First-principles data

According to DFT (PBEsol), a two-dimensional crystal of PtZrSSe$_3$ has a theoretical E$_{gap}$ of 0.6 eV.

According to DFT (PBE), orthorhombic WMoO$_6$ [Amm2] (P = 3 GPa) has a minimum optical phonon frequency ω$_{min}$ at the Γ point (imaginary modes negative) of 62.41 cm-1, a relative permittivity ε$_r$ (electronic contribution, averaged over directions) of 5.926 and a direction-averaged n(0) of 2.434.

According to PET-OMat-S (machine-learned potential), trigonal Co$_2$NiGe$_6$ [P$\bar{3}$m1] has a V/N of 15 A^3/atom.

At the DFT (PBE) level, cubic YTiO$_3$ [Pm$\bar{3}$m] shows an enthalpy of formation of -2.9 eV atom⁻¹.

At the r2SCAN+SOC level, cubic Li$_3$Au [Fm$\bar{3}$m] shows a V/N of 15 A^3/atom. In experiments on it, the volume is 15.64 Å³/atom (diffraction).

According to r2SCAN meta-GGA, tetragonal SnSi$_{11}$ [P$\bar{4}$m2] (biaxially strained by +3% in the (001) plane, cell otherwise fixed) has an E$_{strain}$ of 23.85 meV atom⁻¹ and a direction-averaged in-plane stress σ$_{ip}$ (positive for tension) of 5.643 GPa.

According to DFT (PBEsol), cubic SnZr$_3$Ge$_4$ [P$\bar{4}$3m] has a D$_{calc}$ of 4.991 g cm⁻³, an average nearest-neighbour interatomic distance of 2.639 Å, a cell parameter a of 6.102 Å and an average of the 4 shortest interatomic distances from the Zr site of 2.637 Å.

At the r2SCAN meta-GGA level, Ca2MoCrO6 [P4/mmm] shows a theoretical band gap on the k-point mesh, which may exceed the true gap (0 if below 0.1 eV) of 0.00 eV.